Computed values

[DFT (LDA)] Li4NCl (space group R-3m, No. 166), +1% biaxial strain in the (0001) plane: mean atomic volume = 12 Å3/atom
[PET-MAD-S 1.6+D3(BJ) (machine-learned potential)] PS (space group C2/c), at 3 GPa: mean atomic volume = 20 Å3/atom [observed: PS (C2/c) at ambient pressure: volume = 23.57 Å³/atom (diffraction)]
[DFT (r2SCAN)] AlB3As2P2 (space group Fmm2, No. 42): mean atomic volume = 15 Å3/atom
[PET-MAD-S 1.6 (machine-learned potential)] Fr2K2OBr2 (space group I4/mmm): mean atomic volume = 38 Å3/atom
[HISS] TaNi (space group P4/mmm, No. 123): mean atomic volume = 14 Å3/atom
[DFT (r2SCAN)] CsK2PO4 (space group I-42m, No. 121), at 5 GPa: mean atomic volume = 17 Å3/atom
[DFT (r2SCAN)] KGaSe2 (space group C2/c), +2.4% biaxial strain in the (001) plane: mean atomic volume = 32 Å3/atom
[DFT (r2SCAN)] MgZrIrIn (space group F-43m), -1.5% uniaxial strain along [110]: mean atomic volume = 18 Å3/atom
[DFT (LDA)] Rb2LiOCl (space group P4/mmm, No. 123): mean atomic volume = 22 Å3/atom
[hybrid DFT (HSE06)] KRhSe2 (space group R3m, No. 160): mean atomic volume = 23 Å3/atom
[HISS+SOC] Zr3ScCd4 (space group I4mm, No. 107): mean atomic volume = 22 Å3/atom
[DFT (LDA)] SrCuSeF (space group P4/nmm, No. 129): mean atomic volume = 17 Å3/atom [observed: volume = 18.25 Å³/atom (diffraction)]
[DFT (r2SCAN)] MgTaIr2 (space group P4/mmm, No. 123): mean atomic volume = 16 Å3/atom
[DFT (r2SCAN)] Pb5SSe3Te (space group R3m, No. 160): mean atomic volume = 30 Å3/atom
[DFT (r2SCAN)] Ti3CuN (space group P63/mmc): mean atomic volume = 13 Å3/atom
[DFT-PBEsol] Ag5H4F (space group R-3m): mean atomic volume = 11 Å3/atom
[DFT (r2SCAN)] Mg4ZnO5 (space group I4/m, No. 87), +0.5% biaxial strain in the (100) plane: mean atomic volume = 9 Å3/atom
[SG4] Tl2GeS (space group I-42d, No. 122): mean atomic volume = 30 Å3/atom
[DFT-PBEsol] Pb4GeSn3 (space group Cmm2), +1.2% uniaxial strain along [001]: mean atomic volume = 36 Å3/atom
[MEAM (force field)] A15 iron (space group Pm-3n, No. 223): mean atomic volume = 12 Å3/atom [observed: Fe (Im-3m): volume = 11.78 Å³/atom (diffraction)]
[DFT (LDA)] AlBNAs (space group Pmm2, No. 25): mean atomic volume = 12 Å3/atom
[DFT-PBEsol] Co2PtPdSi2 (space group P4mm): mean atomic volume = 12 Å3/atom
[DFT (r2SCAN)] Sr2Zn2GeSn (space group P-6m2, No. 187): mean atomic volume = 26 Å3/atom
[DFT-PBEsol] CdPbSe2 (space group P4/mmm): mean atomic volume = 25 Å3/atom
[Stillinger-Weber (force field)] Cd3ZnSe4 (space group Amm2): mean atomic volume = 26 Å3/atom
[rVV10+SOC] MgPtCuGa (space group F-43m): mean atomic volume = 15 Å3/atom
[MACE-MPA-0 (machine-learned potential)] Sr2Mg2HfScPt4 (space group C222, No. 21): mean atomic volume = 23 Å3/atom
[hybrid DFT (HSE06)] Sr2AgAuPd2Si4 (space group C222, No. 21): mean atomic volume = 19 Å3/atom
[DFT-PBEsol] Cd3STe2 (space group Imm2): mean atomic volume = 31 Å3/atom
[SevenNet-l3i5 (machine-learned potential)] PbMg5Se6 (space group C2/m): mean atomic volume = 22 Å3/atom
[optB88-vdW] Al4CN2O (space group I-42m, No. 121), at 9 GPa: mean atomic volume = 11 Å3/atom
[optB88-vdW] GaTe (space group Cm): mean atomic volume = 31 Å3/atom [observed: GaTe (C2/m): volume = 29.94 Å³/atom (diffraction)]